Computed values

CsRhSe2 (space group R3m)
functional: r²SCAN
ρ_calc: 6.370 g cm⁻³
mean nearest-neighbor separation: 2.780 angstrom
a: 3.901 angstrom
c: 23.37 angstrom
mean Cs-site bond distance (CN = 16): 3.864 angstrom

YNaSTe (space group R3m)
functional: r²SCAN
ρ_calc: 4.058 g cm⁻³
mean nearest-neighbor separation: 2.946 angstrom
a: 4.143 angstrom
c: 22.42 angstrom
mean Na-site bond distance (CN = 7): 3.216 angstrom

antiperovskite Y3InC
functional: GGA-PBEsol
ρ_calc: 5.675 g cm⁻³
mean nearest-neighbor separation: 2.634 angstrom
a: 4.865 angstrom
mean In-site bond distance (CN = 12): 3.440 angstrom
observed: a = 4.902 Å (single crystal, single-crystal diffraction)

Li4CuNBrCl (space group Imm2, #44)
functional: HSE
ρ_calc: 2.785 g cm⁻³
mean nearest-neighbor separation: 2.095 angstrom
a: 3.678 angstrom
unit cell dimension b: 6.096 angstrom
c: 11.74 angstrom
average bond length from Br to its 6 closest atoms: 2.646 angstrom